compound; space group; system; functional; remark; result; experiment
Y2PdAg(110); P4/mmm; 19.8 Å thin film; PET-MAD-S 1.6 (machine-learned potential); -; surface energy γ 1.06 J/m^2; -
Y4IrIn; F-43m; rhodium dopant on an iridium site (Rh_Ir), sublattice concentration 1/4; r2SCAN+rVV10; -; substitution energy 0.22 eV; -
Ag2RuBr6; R-3; 2D sheet, 1L nanosheet; BEEF-vdW; -; maximum local spin moment 1.246 μB; -
Ta5WRu4; P4/mmm; -; PET-OMAD-S (machine-learned potential); -; ΔE_f -0.29 eV atom⁻¹; -
Nb5Ru3; P4/mmm; (110) surface, 4.5 Å film; HSE06; doubtful: it includes the strain energy of another functional's geometry; surface energy γ 2.37 J/m^2; -
In2Al8N8SbAs; P-4; -; PET-MAD-S 1.6 (machine-learned potential); -; "v_t (polycrystal) 4.170 km/s; θ_D from the mean sound velocity 578.2 K"; -
BaPd5; P6/mmm; potassium dopant on a barium site (K_Ba), sublattice concentration 1/6; r2SCAN; doubtful: two programs disagree under PBEsol; substitution energy 2.42 eV; -
wolframite-type magnesium molybdate; -; -; SOGGA; -; "theoretical maximum bandgap in the neighbourhood of the Fermi energy 2.550 eV; theoretical ε(lowest unoccupied) − ε(highest occupied) 2.550 eV"; MgMoO4 (C2/m): optical gap = 4.97 eV (the energy at which the edge's Urbach tails converge, from 100 to 500 K, by optical absorption, on a single crystal)
BaOsO3; Pm-3m; neutral Ba vacancy, 35-atom cell, from the pure elements; LDA; doubtful; defect formation enthalpy ΔH_f 4.71 eV; -
HBiSe2O6; -; neutral selenium-site vacancy (V_Se) (site 1 of 2) in a sheet, calculated in a cell of 30 atoms; optB86b-vdW; -; theoretical ε(lowest unoccupied) − ε(highest occupied) 1.291 eV; -
α-Sr2VO4; -; aluminum dopant on a vanadium site (Al_V), sublattice concentration 1/5; r2SCAN; -; "a-axis lattice constant 3.795 Å; c-axis lattice parameter 12.60 Å; average distance from the dopant site to its 6 nearest neighbors 1.926 Å; volume change per atom -0.756 %"; -
Zr4ZnN3; P63/mmc; nickel dopant on a zinc site (Ni_Zn), sublattice concentration 1/6; PBEsol; -; mean density of states in a window of roughly ±0.4 eV centred on E_F 0.451 states/eV per atom; -
TaMo2CN2(11-20); P-6m2; 8.7 Å thin film; HSE06; doubtful: it includes the strain energy of another functional's geometry; surface energy γ 3.18 J/m^2; -
TiRuBi2O8; Amm2; -; r2SCAN; -; ΔE_f -1.67 eV atom⁻¹; -
Ir2Ni5Ga; Fmmm; -; PBEsol; -; volume per atom 11.7 Å³/atom; -
Cu2GeTe3 (copper germanium telluride); Cm; carbon dopant on a germanium site (C_Ge), sublattice concentration 1/5; HSE06; -; mean density of states in a window of roughly ±0.4 eV centred on E_F 0.157 states/eV per atom; -
SrRuTeO6; P312; fluorine dopant on an oxygen site (F_O), sublattice concentration 1/18; r2SCAN; -; "net μ_spin per cell 5 μB; maximum local spin moment 1.147 μB"; -
Cd5Zn2Te7; R3m; -; HSE06; -; "theoretical maximum bandgap in the neighbourhood of the Fermi energy 1.552 eV; theoretical ε(lowest unoccupied) − ε(highest occupied) 1.552 eV"; -
D03 Fe3Ga; -; arsenic dopant on an iron site (As_Fe) (next to 4 Fe and 4 Ga), sublattice concentration 1/24; optPBE-vdW; doubtful: it includes the strain energy of another functional's geometry; substitution energy 1.15 eV; -
TmH3 (thulium trihydride); P63/mmc; -; HSE06; -; theoretical bandgap 0.00 eV; -
HfZr3N2; P-3m1; -; r2SCAN; -; mean density of states in a window of roughly ±0.4 eV centred on E_F 0.670 states/eV per atom; -
PtSbTe(001); P213; 6.5 Å thin film; PBEsol; -; theoretical bandgap 0.00 eV; -
SnPb2Mg2Se2Te3; Imm2; -; HSE06; -; "mass density 6.476 g/cm³; mean nearest-neighbour (NN) spacing 2.914 Å; a-axis lattice constant 4.220 Å; b 6.289 Å; c-axis lattice parameter 21.69 Å; average distance from Pb to its 6 nearest neighbors 3.184 Å"; -
reidite (ZrSiO4); I41/a; H substituting for O, 1 in 16; r2SCAN; -; substitution energy 6.22 eV; -